{"formula": "Pd₅Cu₂Cs₄Se₈", "sg": "Cmmm", "xc": "a learned potential, on a structure that the potential relaxed and DFT didn't", "V_MLIP (MLIP-relaxed geometry, not DFT-relaxed) [Å³ per atom]": 27.66, "energy of formation ΔEf from a machine-learned interatomic potential at the geometry optimized with that potential rather than DFT [eV/atom]": -0.748, "MLIP energy above competing phases (MLIP-relaxed structure, no DFT relaxation) [meV/atom]": 56}
{"formula": "NaH", "sg": "P6₃/mmc", "xc": "a learned potential, on a structure that the potential relaxed and DFT didn't", "V_MLIP (MLIP-relaxed geometry, not DFT-relaxed) [Å³ per atom]": 16.25, "energy of formation ΔEf from a machine-learned interatomic potential at the geometry optimized with that potential rather than DFT [eV/atom]": -0.241, "MLIP energy above competing phases (MLIP-relaxed structure, no DFT relaxation) [meV/atom]": 30, "expt.": "NaH (Fm-3m): volume = 14.53 Å³/atom (diffraction); NaH (rock-salt, Fm-3m): formation enthalpy = -0.297 eV/atom (298 K)"}
{"formula": "SnF₂", "sg": "I4mm", "xc": "a learned potential, on a structure that the potential relaxed and DFT didn't", "V_MLIP (MLIP-relaxed geometry, not DFT-relaxed) [Å³ per atom]": 17.67, "energy of formation ΔEf from a machine-learned interatomic potential at the geometry optimized with that potential rather than DFT [eV/atom]": -2.257, "MLIP energy above competing phases (MLIP-relaxed structure, no DFT relaxation) [meV/atom]": 110, "expt.": "SnF2 (C2/c): formation enthalpy = -648.5 kJ/mol (298.15 K); SnF2 (P212121): volume = 18.11 Å³/atom (diffraction)"}
{"formula": "ZnOs₃W₃Sb₂", "sg": "Imm2", "xc": "a learned potential, on a structure that the potential relaxed and DFT didn't", "V_MLIP (MLIP-relaxed geometry, not DFT-relaxed) [Å³ per atom]": 18.31, "energy of formation ΔEf from a machine-learned interatomic potential at the geometry optimized with that potential rather than DFT [eV/atom]": 0.303, "MLIP energy above competing phases (MLIP-relaxed structure, no DFT relaxation) [meV/atom]": 362}
{"formula": "Ca2YCu3O6", "sg": "C2/m", "xc": "a learned potential, on a structure that the potential relaxed and DFT didn't", "V_MLIP (MLIP-relaxed geometry, not DFT-relaxed) [Å³ per atom]": 11.66, "energy of formation ΔEf from a machine-learned interatomic potential at the geometry optimized with that potential rather than DFT [eV/atom]": -2.179, "MLIP energy above competing phases (MLIP-relaxed structure, no DFT relaxation) [meV/atom]": 81}
{"formula": "PbTe2", "sg": "P-3m1", "xc": "a learned potential, on a structure that the potential relaxed and DFT didn't", "V_MLIP (MLIP-relaxed geometry, not DFT-relaxed) [Å³ per atom]": 31.85, "energy of formation ΔEf from a machine-learned interatomic potential at the geometry optimized with that potential rather than DFT [eV/atom]": -0.052, "MLIP energy above competing phases (MLIP-relaxed structure, no DFT relaxation) [meV/atom]": 185}
{"formula": "BaCaRh2H5", "sg": "P4/mmm", "xc": "a learned potential, on a structure that the potential relaxed and DFT didn't", "V_MLIP (MLIP-relaxed geometry, not DFT-relaxed) [Å³ per atom]": 11.68, "energy of formation ΔEf from a machine-learned interatomic potential at the geometry optimized with that potential rather than DFT [eV/atom]": -0.479, "MLIP energy above competing phases (MLIP-relaxed structure, no DFT relaxation) [meV/atom]": 67}
{"formula": "PdPbAs", "sg": "F-43m", "xc": "a learned potential, on a structure that the potential relaxed and DFT didn't", "V_MLIP (MLIP-relaxed geometry, not DFT-relaxed) [Å³ per atom]": 21.52, "energy of formation ΔEf from a machine-learned interatomic potential at the geometry optimized with that potential rather than DFT [eV/atom]": -0.122, "MLIP energy above competing phases (MLIP-relaxed structure, no DFT relaxation) [meV/atom]": 188}
{"formula": "Pd₂Sr₃P₃", "sg": "R3̄m", "xc": "a learned potential, on a structure that the potential relaxed and DFT didn't", "V_MLIP (MLIP-relaxed geometry, not DFT-relaxed) [Å³ per atom]": 23.38, "energy of formation ΔEf from a machine-learned interatomic potential at the geometry optimized with that potential rather than DFT [eV/atom]": -0.989, "MLIP energy above competing phases (MLIP-relaxed structure, no DFT relaxation) [meV/atom]": 108}
{"formula": "La₂C₂I", "sg": "C2/m", "xc": "a learned potential, on a structure that the potential relaxed and DFT didn't", "V_MLIP (MLIP-relaxed geometry, not DFT-relaxed) [Å³ per atom]": 23.40, "energy of formation ΔEf from a machine-learned interatomic potential at the geometry optimized with that potential rather than DFT [eV/atom]": -0.854, "MLIP energy above competing phases (MLIP-relaxed structure, no DFT relaxation) [meV/atom]": 14}
{"formula": "YPd2Cd3", "sg": "P6/mmm", "xc": "a learned potential, on a structure that the potential relaxed and DFT didn't", "V_MLIP (MLIP-relaxed geometry, not DFT-relaxed) [Å³ per atom]": 20.00, "energy of formation ΔEf from a machine-learned interatomic potential at the geometry optimized with that potential rather than DFT [eV/atom]": -0.501, "MLIP energy above competing phases (MLIP-relaxed structure, no DFT relaxation) [meV/atom]": 71}
{"formula": "Pb₅Ba₃Sb₄", "sg": "P4/mmm", "xc": "a learned potential, on a structure that the potential relaxed and DFT didn't", "V_MLIP (MLIP-relaxed geometry, not DFT-relaxed) [Å³ per atom]": 31.04, "energy of formation ΔEf from a machine-learned interatomic potential at the geometry optimized with that potential rather than DFT [eV/atom]": -0.500, "MLIP energy above competing phases (MLIP-relaxed structure, no DFT relaxation) [meV/atom]": 114}